Calculated properties

According to r2SCAN, Ti3SnO8 in P-4m2, no. 115 has a volume of 12.0 Å³/atom. At the r²SCAN+rVV10 level, AgGa11O12F12 in C2, no. 5 shows a volume of 10.7 Å³/atom. At the r2SCAN level, Pd5Sb in C2/m shows a volume of 15.9 Å³/atom. At the r2SCAN level, CsRbSc2Hf6N10 in Pm, no. 6 shows a volume of 13.5 Å³/atom. At the r2SCAN level, Ti6InGa2 in C2/m shows a volume of 17.0 Å³/atom. According to r2SCAN, bismuth orthoborate in P21/c, no. 14 has a volume of 13.1 Å³/atom. Experiment gives it a volume of 13.07 Å³/atom (diffraction). According to r²SCAN+rVV10, SrCuSb in P63/mmc, no. 194 (spin-paired calculation) has a volume of 25.7 Å³/atom. According to r2SCAN, Hf12N13 in R-3, no. 148 has a volume of 11.9 Å³/atom.